Calculated properties

crystal	space group	case	observed	theory	remark	result
NbN	I41md	(110) surface, 7.2 Å film	-	r2SCAN+rVV10	-	CBM depth below vacuum 2.66 eV
Al$_{4}$AsP$_{3}$	P$\bar{4}$3m	-	-	GGA-PBEsol	-	hole effective mass m$_{h}$* harmonically averaged over directions 0.312 m_e; G$_{H}$ 44.12 GPa; isotropic Young's modulus in the Voigt–Reuss–Hill (VRH) scheme 112.5 GPa; maximum zone-centre phonon frequency ω$_{max}$ of the modelled cell 423.1 1/cm; excess enthalpy over a mechanical mixture of F$\bar{4}$3m AlAs and F$\bar{4}$3m AlP 4.955 meV atom⁻¹; Poisson's ratio (Voigt–Reuss–Hill average) 0.275
lanthanum gold germanide (LaAuGe)	P6$_{3}$mc	-	a = 4.462, c = 8.161 Å (diffraction)	r²SCAN	-	unit-cell edge length a 4.487 angstrom; length of lattice vector c 8.205 angstrom
BN	F-43m	(110) surface, 7.7 Å film	BN (hexagonal layered, P63/mmc): smallest direct gap = 6.36 eV (film, 300 K, photocurrent excitation spectroscopy)	HSE03	-	calculated smallest direct gap 4.283 eV
Si$_{2}$GeC	P$\bar{4}$m2	-	-	GFN1-xTB (tight binding)	-	mean density of states in a window of roughly ±0.4 eV centred on E$_{F}$ 0.111 states/eV per atom
copper indium gallium oxide (Cu$_{2}$InGaO$_{4}$)	P$\bar{3}$m1	(11$\bar{2}$0) facet, 6.3 Å film	-	GGA-PBEsol	-	CBM depth below vacuum 4.37 eV
3R-NbSe2	R3m	sheet, 1 layer	-	GGA-PBEsol	-	mean density of states in a window of roughly ±0.2 eV centred on E$_{F}$ 0.855 states/eV per atom
GaIn$_{2}$As$_{2}$Sb	P3m1	(11$\bar{2}$0) facet, 6.6 Å film	-	DFT-LDA	doubtful: it includes the strain energy of another functional's geometry	surface formation energy 0.59 J m-2